Computed values

Ti4ZrN (C2/c) by r2SCAN meta-GGA => stiffness matrix element C46 -2.9 GPa
AuCo2Zr3 (P4/mmm) by r2SCAN meta-GGA => volume per atom 17.7 Å³ per atom
MgHfMoO6 (P42nm) by r2SCAN + spin-orbit coupling => VB spin splitting 0.00 meV, spin-orbit-induced spin splitting in the conduction band 10 meV
Ni4Mn (Immm) by r2SCAN meta-GGA => real part of the dielectric function at 633 nm -8.9, imaginary part of the relative permittivity at 633 nm 23
GaRhSr6 (Amm2) by r2SCAN meta-GGA => volume per atom 42.9 Å³ per atom
Cr2LuSi2 (I4/mmm) by r2SCAN meta-GGA => real part of the dielectric function at 633 nm 6.9, imaginary part of the relative permittivity at 633 nm 28
MnLiRb2H6 (P-3m1) by r2SCAN meta-GGA => Li quadrupolar coupling constant CQ (absolute value) 0.319 MHz, highest Li NQR frequency 0.159 MHz, EFG tensor eigenvalue Vzz for Mn -13.2 ×10²¹ V/m², Mn-site field-gradient asymmetry parameter 0.00, Mn quadrupolar coupling constant CQ (absolute value) 105 MHz, highest Mn NQR frequency 31.5 MHz
Mg5Rh2Ir (I4/mmm) by r2SCAN meta-GGA => CIE 1976 lightness 84, a* (CIELAB colour) -3, yellowness (b*) 8, CIE 1976 a,b chroma 8
alpha-indium(I) chloride (P213) by r2SCAN+rVV10 => volume per atom 28.0 Å³ per atom; vs experimental value: volume = 29.56 Å³/atom (diffraction)
VPbKO5 (C2/c) by r2SCAN meta-GGA => EFG tensor eigenvalue Vzz for V -2.09 ×10²¹ V/m², V-site field-gradient asymmetry parameter 0.60, V quadrupolar coupling constant CQ (absolute value) 2.62 MHz, highest V NQR frequency 0.541 MHz
AlPb4Sb3O13 (R3m) by HSE06 hybrid DFT => calculated minimum vertical gap between the valence and conduction bands 2.95 eV, calculated energy gap including spin-orbit interaction 2.08 eV, calculated spin-orbit-corrected direct band-gap energy 2.82 eV
Ta3TiMg4N8 (R-3m) by r2SCAN meta-GGA => wavelength of the reflectance dip 610 nm, reflectance at the dip minimum 7 %
AgCs2Br3Cl (Amm2) by r2SCAN+rVV10 => effective mass of electrons along the crystallographic c axis 3.7 m_e, electron m* (∥ b) 7.2 m_e
RbLiTeO4 (I-4) by r2SCAN meta-GGA => formation enthalpy -1.56 eV per atom
UPtSe4 (P2/m) by r2SCAN+rVV10 => volume per atom 24.5 Å³ per atom
CaB2C2 (P4/mbm) by r2SCAN meta-GGA => reflectance (λ = 450 nm) 24 %, reflectance (λ = 550 nm) 27 %, reflectance (λ = 633 nm) 29 %, reflectance (λ = 650 nm) 30 %